When a substitutional Mn impurity at the Cr site in trigonal NaCrSe2 (P-3m1) (1 out of 9) is calculated with SevenNet-0 (machine-learned potential), the substitution energy is 0.47 eV.

We ran PET-MAD-S 1.6 (machine-learned potential) on hexagonal Li2ZnSi(0001) (P63/mmc) (t_film = 16.3 Å) and found that its surface energy is 0.42 J/m².

When orthorhombic CrIrCo2(001) (Cmcm) (t_film = 8.0 Å) is calculated with N12 (remark: doubtful), the magnetic moment is 0.23 μB per atom.

When a substitutional Zn impurity at the Cu site in tetragonal ZrCuGaGe (P4/nmm) (1 out of 8) is calculated with HSE, the density of states within about 0.4 eV of the Fermi level is 0.389 states/eV per atom.

When tetragonal PtPd3Ni4(100) (I4/mmm) (t_film = 9.4 Å) is calculated with r2SCAN+rVV10, the magnetic moment is 0.65 μB per atom.

We ran HSE on monoclinic Ag3Br3Cl2 (Cm) (remark: doubtful: it includes the strain energy of another functional's geometry) and found that its formation energy is -0.37 eV per atom.

We ran optPBE-vdW on monoclinic Pd2Rh2Ni (Cm) (remark: doubtful: it includes the strain energy of another functional's geometry) and found that its energy of mixing from Rh4Ni and Pd4Ni in the I4/m structure is 57.43 meV/atom.

We ran LDA on orthorhombic Ru4Ni (Immm) (remark: doubtful: it includes the strain energy of another functional's geometry) and found that its formation energy is 0.13 eV per atom.

When a substitutional La impurity at the Sr site in rhombohedral Sr2Pd6BSi (R-3m) (1 out of 8) is calculated with SOGGA, the substitution energy is -0.79 eV.

When a substitutional B impurity at the C site (site 4 of 7) in monoclinic Hf4Zr3C7 (Cm) (1 out of 21) is calculated with HSE, the density of states within about 0.4 eV of the Fermi level is 0.127 states/eV per atom.

When an atomically thin sheet of monoclinic HfZrS2Se2 (C2/m) (1 monolayer) is calculated with optB88-vdW, the hole mass (harmonic mean over directions) is 0.217 m_e.

When a substitutional Ga impurity at the Zn site in tetragonal MgRhZn (I4mm) (1 out of 9) is calculated with SOGGA, the density of states within about 0.4 eV of the Fermi level is 0.293 states/eV per atom.

When a substitutional Na impurity at the Sr site in orthorhombic SrFe2OSe2 (Pmmn) (1 out of 4) is calculated with r2SCAN+rVV10 (remark: not the ground state), the net spin moment of the cell is 33 μB and the largest spin moment on one atom is 3.387 μB.

We ran GW (G0W0 from r2SCAN) on Li3AlGa2O6 (Cm) and found that its calculated smallest direct gap is 3.477 eV.

When hexagonal VGaO3 (P63/mmc) is calculated with SevenNet-0 (machine-learned potential) (remark: without LO-TO splitting), the highest zone-center phonon is 552 cm⁻¹.

We ran LDA on neutral H in an interstitial position in L12 UAl3 (32-atom host supercell) and found that its density of states within about 0.4 eV of the Fermi level is 1.421 states/eV per atom, its net spin moment of the cell is 0.000 μB and its largest spin moment on one atom is 1.745 μB.

We ran PBEsol+D3 on a neutral As vacancy (site 3 of 4) in Ga6AlAs4Sb3 (Cm) (42-atom cell, from the pure elements) (remark: doubtful: it includes the strain energy of another functional's geometry) and found that its formation energy is 3.16 eV.

When tetragonal LiSr4TaNb2O12 (I4/mmm) is calculated with mBEEF (remark: doubtful: the cell and its end members may not have kept one structure), the energy of mixing from LiSr4Ta3O12 and LiSr4Nb3O12 in the Im-3m structure is -0.346 meV/atom.

When a (110)-oriented slab of ScPt (approximately 14 Å thick, with Ni on the outermost Pt sites) is calculated with r²SCAN, the work function is 3.48 eV.

When MnFeCo2 (P4/mmm) is calculated with GGA-PBEsol, the bulk modulus is 220 GPa.

We ran HSE on ZnAlGaSiAs4 (I-4) and found that its transverse speed of sound in a polycrystal is 3.192 km/s and its elastic Debye temperature is 374.5 K.

When TlCdBr3 (Pnma) is measured, the volume is 29.86 Å³/atom (diffraction). We ran HSE on orthorhombic TlCdBr3 (Pnma) and found that its volume is 31.7 Å³ per atom.

We ran GGA-PBEsol on Cl substituting for N (next to 2 Hf and 4 Sc) in Sc5Hf3N8 (R-3m) (1 in 16) and found that its density of states within about 0.4 eV of the Fermi level is 0.236 states/eV per atom.

We ran r²SCAN on a (11-20) film of MgSn2As2 (about 8 Å thick (on the ordered crystal's own axes)) and found that its electron affinity is 4.52 eV.

When a neutral Al vacancy (14-fold site) in Co2PtNi2Al3 (Cmmm) (32-atom cell) is calculated with GGA-PBEsol, the mean outward shift of the defect site's first shell of neighbours is -0.023 Å and the largest shift of a host atom is 0.057 Å.

When orthorhombic CuSbTe(110) (Pnma) (t_film = 8.2 Å) is calculated with SCAN+rVV10 (remark: doubtful: it includes the strain energy of another functional's geometry), the surface energy is 0.59 J/m².

When monoclinic ZrAg5(100) (C2/m) (t_film = 13.1 Å) is calculated with MACE-MPA-0 (machine-learned potential), the surface energy is 0.90 J/m².

We ran LDA on I substituting for S (next to 1 Mo and 2 Nb) in NbMo2ReS8 (Pmm2) (1 in 16) and found that its density of states within about 0.4 eV of the Fermi level is 0.324 states/eV per atom.

We ran HSE12 on neutral Sn on the S site (next to 3 Sn) in a sheet of Sn2PtS6 (27-atom host supercell) and found that its calculated widest gap near the Fermi level is 1.134 eV and its calculated gap between filled and empty levels is 1.134 eV.

When tetragonal Zr2ZnAl(100) (I4/mmm) (t_film = 4.3 Å) is calculated with r2SCAN+SOC, the density of states within about 0.2 eV of the Fermi level is 1.647 states/eV per atom.

When a substitutional Ag impurity at the Mg site in cubic MgO2 (Pa-3) (1 out of 16) is calculated with LDA (remark: doubtful: it includes the strain energy of another functional's geometry), the substitution energy is 6.33 eV.

When neutral Nb on the Hf site in trigonal HfNbMo2N4 (P3m1) (32-atom supercell, referenced to the pure elements) is calculated with r2SCAN+SOC (remark: doubtful: it includes the strain energy of another functional's geometry), the formation energy is 0.66 eV.